Formation energy: calculated and measured

alpha-MnAs (P63/mmc). In the lab it is -57.3 kJ/mol, or -0.297 eV/atom (formation enthalpy, kaneite, single crystal, 298.15 K), -57 kJ/mol, or -0.295 eV/atom (formation enthalpy, hexagonal, 298 K) and -59.9 kJ/mol, or -0.3104 eV/atom (formation enthalpy, powder). Calculations give -0.4 eV/atom with PBE0, -0.373 eV/atom with B3LYP, -0.409 eV/atom with HSE06, -0.153 eV/atom with LDA, -0.446 eV/atom with r²SCAN, -0.437 eV/atom with HSEsol, -0.402 eV/atom with SCAN and -0.213 eV/atom with PBE.

klockmannite CuSe. Measurements give -39.5 kJ/mol, or -0.205 eV/atom (formation enthalpy, α, 298.15 K, direct synthesis calorimetry) and -33.5 kJ/mol, or -0.1736 eV/atom (formation enthalpy, powder, 298.15 K, EMF). Calculations give -0.212 eV/atom with HSE06, -0.124 eV/atom with BEEF-vdW, with its ensemble's spread, -0.251 eV/atom with r2SCAN0, -0.09 eV/atom with LDA, -0.125 eV/atom with PBE, -0.1 eV/atom with PBEsol, -0.181 eV/atom with r²SCAN and -0.124 eV/atom with BEEF-vdW.

Sr-åkermanite (Sr2MgSi2O7) (P-421m). Measurements give -921.74 kcal/mol, or -3.3309 eV/atom (formation enthalpy, 298 K). Calculations give -3.115 eV/atom with PBE0, -3.049 eV/atom with MS2, -3.102 eV/atom with HSE06, -3.085 eV/atom with PBEsol, -3.293 eV/atom with r2SCAN0, -3.176 eV/atom with HSEsol, -2.982 eV/atom with PBE and -3.322 eV/atom with LDA.

anti-CdCl2-type Cs2O (R-3m). In the lab it is -345.9 kJ/mol, or -1.195 eV/atom (formation enthalpy, 298 K, thermochemical tables) and -82.1 kcal/mol, or -1.19 eV/atom (formation enthalpy, 298 K). Calculations give -1.162 eV/atom with SCAN, -1.076 eV/atom with PBEsol, -1.095 eV/atom with SevenNet-l3i5+D3(BJ) (machine-learned potential), -0.992 eV/atom with SevenNet-l3i5 (machine-learned potential), -1.102 eV/atom with HSE06+D3, -1.195 eV/atom with r2SCAN+rVV10, -1.185 eV/atom with vdW-DF3-opt2 and -1.122 eV/atom with r²SCAN.